Crystal  Space group  System  observed  Functional  Remark  Result
Ta2WMoC4  Amm2  -  -  DFT-PBEsol  -  bulk modulus 344 GPa
SrAgPt2Sn  I-4m2  on the lattice of SrMgPt2Sn  -  DFT-PBEsol  -  resistivity at 300 K 19.4 μΩ cm
Cd3HgZn2Te6  Cm  -  -  HISS  -  volume 32.5 Å³/atom
VCuAs  P4/nmm  -  -  DFT-HSE06  -  volume 14.1 Å³/atom
CsAuTeSe2  C2/c  -  -  OFR2  -  electron effective mass 0.33 m_e
BaTe  Pm-3m  at 1.5 GPa  BaTe (Fm-3m) at ambient pressure: volume 42.62 Å³/atom (diffraction)  DFT-HSE06  -  volume 36.2 Å³/atom
Sc2Co3PtAg2  Fmmm  -  -  PET-OMat-S (machine-learned potential)  -  bulk modulus 126 GPa
Ba3Lu2O6  I4/mmm  -  -  vdW-DF2  -  formation energy -3.53 eV/atom
Ga4B2PSb5  P3m1  -  -  DFT-PBEsol  -  bulk modulus 67 GPa
BaMgPtGe2  I-4m2  -  -  DFT-r2SCAN  -  density of states within about 0.2 eV of the Fermi level 0.383 states/eV per atom; Drude plasma energy (mean over directions) 4.112 eV; Drude plasma energy (in the basal plane) 4.227 eV; Drude plasma energy (along c) 3.870 eV; resistivity times mean free path, ρλ (mean over directions) 19.45 10⁻¹⁶ Ω m²; resistivity times mean free path, ρλ (in the basal plane) 17.91 10⁻¹⁶ Ω m²
SnAlSe  P4/nmm  -  -  optPBE-vdW  -  volume 25.3 Å³/atom
In2Al3As2Sb3  R3m  -  -  DFT-r2SCAN  -  volume 29.0 Å³/atom
CaScAg2Pb2  P-3m1  -  -  DFT-PBEsol  -  formation energy -0.35 eV/atom
BiSbSTeSe  Cm  -  -  optB86b-vdW  -  electron effective mass 0.31 m_e
PbZrO3  R-3c  -  -  TM  -  formation energy -2.60 eV/atom
RbKCaSnO4  P2/m  -  -  DFT-HSE06  -  calculated band gap 3.79 eV
Sn4SiGe5  R3m  -  -  DFT-r2SCAN  -  formation energy 0.07 eV/atom
LiZrIrGe  F-43m  -  -  DFT-PBEsol  -  volume 15.0 Å³/atom
MoWSi4  Cmmm  on the lattice of MoWGe4  -  PET-MAD-S 1.6 (machine-learned potential)  without LO-TO splitting  highest zone-center phonon 349 cm-1
CaZrO3  R-3  -  CaZrO3 (Pm-3m): volume 12.99 Å³/atom (diffraction)  r²SCAN+rVV10  -  volume 13.5 Å³/atom
SrCuAsF  P4/nmm  +2.25% shear strain between [100] and [001]  -  HSEsol  -  density of states within about 0.2 eV of the Fermi level 0.286 states/eV per atom; energy relative to the unstrained cell 1.161 meV/atom; shear stress 0.957 GPa
gamma-Ca2SiO4  Pnma  -  -  evGW0@PBEsol  -  calculated band gap 6.80 eV
KY2F7  Cmmm  on the lattice of KSc2F7  -  DFT-HSE06  -  calculated smallest direct gap 8.469 eV
MgPtGa3  I4mm  -  -  vdW-DF2  -  density of states within about 0.2 eV of the Fermi level 0.378 states/eV per atom